cubic perovskite caesium cadmium fluoride (Pm3̄m) by BLYP => average volume per atom 19.6 A^3/atom
FeRhPtAl (Pmmm), under uniaxial strain of +3% in the [010] direction by LAK => total magnetic moment per atom 1.01 μ_B/atom
LaAu3SiAl (P2/m), -3% uniaxial strain along [100] by GGA-PBE => near-Fermi-level density of states (DOS, window half-width ≈ 0.2 eV) 0.380 states/eV per atom, energy difference ΔE with respect to the unstrained lattice 6.457 meV/atom, σ (uniaxial, tension positive) -3.502 GPa
NiAl₂ (P3̄m1), ε = -2.4% along [0001], all other strain components zero by GGA-PBEsol => near-Fermi-level density of states (DOS, window half-width ≈ 0.2 eV) 0.401 states/eV per atom, energy difference ΔE with respect to the unstrained lattice 7.875 meV/atom, σ (uniaxial, tension positive) -7.827 GPa
Zn2SeTe (R3m), +0.5% biaxial strain in the (0001) plane by PET-OMat-S (machine-learned potential) (remark: without LO-TO splitting) => highest-frequency Γ mode without LO–TO splitting 196 cm⁻¹
MgHg₄Te₅ (I4̄m2), strained +0.75% in shear between [110] and [001] by PET-MAD-S 1.6 (machine-learned potential) => energy difference ΔE with respect to the unstrained lattice 0.084 meV/atom, τ 0.111 GPa
W₂CoAsP₂ (C2/m) by GGA-PBE => total magnetic moment per atom 0.00 μ_B/atom
Cs₂TlGaCl₆ (Fm3̄m) by SevenNet-0 (machine-learned potential) => formation energy from the elements -1.56 eV per atom
CsSnClIBr (P4/mmm), +2.4% uniaxial strain along [100] by PET-OMAD-S (machine-learned potential) => energy difference ΔE with respect to the unstrained lattice 2.947 meV/atom, σ (uniaxial, tension positive) 0.970 GPa
HfTi2CN2 (P3m1) by PET-OMat-S (machine-learned potential) (remark: without LO-TO splitting) => highest-frequency Γ mode without LO–TO splitting 627 cm⁻¹
Sn2SSe, sheet, +2.4% uniaxial strain along a shortest lattice vector by rev-vdW-DF2 (remark: doubtful) => E_vac − E_CBM 3.64 eV
lanthanum copper oxysulfide (P4/nmm), under uniaxial strain of +1.5% in the [110] direction by GGA-PBEsol => static ε_r 21.5
MgZnO₂ (P4̄m2), +2.4% equibiaxial strain in (001) by GGA-PBEsol => average volume per atom 11.9 A^3/atom
Ca3MgF8 (Cmmm) by GGA-PBEsol => average volume per atom 12.5 A^3/atom
SnPbO3 (Amm2) by GW (G₀W₀@PBEsol) => calculated min. direct gap 3.980 eV; vs measured: SnPbO3 (Fd-3m): band gap = 2.8 eV (powder, UV-vis diffuse reflectance)
1T-palladium diselenide by optB88-vdW (remark: doubtful: it includes the strain energy of another functional's geometry) => energy relative to the pyrite phase -30.77 meV/atom
Cd₂HgSe₃ (I4̄m2) by PET-OMAD-S (machine-learned potential) (remark: without LO-TO splitting) => highest-frequency Γ mode without LO–TO splitting 181 cm⁻¹
2H-SiGe by GW (G₀W₀@PBE) => calculated min. direct gap 1.093 eV
Ge₃Si₅ (P3m1), -0.5% equibiaxial strain in (0001) by PET-MAD-S 1.6 (machine-learned potential) => lowest Γ-point phonon frequency excluding acoustic modes (imaginary reported as negative) 68.20 cm⁻¹
V₆PtSi (Pm3̄), -1.5% equibiaxial strain in (001) by GGA-PBE => energy difference ΔE with respect to the unstrained lattice 7.559 meV/atom, average in-plane normal stress (+ tensile, − compressive) -6.152 GPa
KBiHfTiO6 (F-43m) by GGA-PBEsol => density 7.503 g cm⁻³, ⟨d_NN⟩ 2.125 Å, cell parameter a 7.963 Å, mean K-site bond distance (CN = 12) 2.816 Å
MnCoNi₂ (Pmmm), -2.4% equibiaxial strain in (001) by DFT-LDA (remark: not the ground state; doubtful) => energy difference ΔE with respect to the unstrained lattice 17.51 meV/atom, average in-plane normal stress (+ tensile, − compressive) -12.29 GPa
Zn₃S₂Se (P3m1), under 4 GPa pressure by GGA-PBE => average volume per atom 20.2 A^3/atom
MnFePt₆ (P4/mmm) by GGA-PBEsol => total magnetic moment per atom 1.10 μ_B/atom